DFT results

- W3S2Se4 in P3m1, trigonal, +1.5% [11-20] uniaxial strain: HLE16 electron effective mass 0.53 m_0
- Pb2SnZnS4 in Pm, at 2 GPa: DFT (PBEsol) electron effective mass 0.44 m_0
- SrO in P6_3/mmc, hexagonal, (11-20) biaxial strain, ε = -1%: DFT (PBEsol) (remark: doubtful) electron effective mass 0.69 m_0 [experiment: unstrained SrO (Fm-3m): electron mass = 0.77 m_e (polaron, Hall mobility)]
- Zn2HgP6F6 in C2/m, monoclinic: rVV10 electron effective mass 0.18 m_0
- LaSnSbO6 in P-31c, trigonal: DFT (PBEsol) electron effective mass 0.45 m_0
- Tl2PdF3Br in Amm2, +6.75% shear strain between [001] and [100]: HSE06 hybrid DFT electron effective mass 0.84 m_0
- 3R-MoSe2 in R3m, +1% uniaxial strain along [0001]: vdW-DF-cx electron effective mass 0.62 m_0 [experiment: MoSe2 (1H monolayer, P63/mmc): electron mass = 0.8 m_e (monolayer, temperature dependence of Shubnikov-de Haas oscillation amplitude)]
- MgLaLuO4 in Aem2: SCAN electron effective mass 1.21 m_0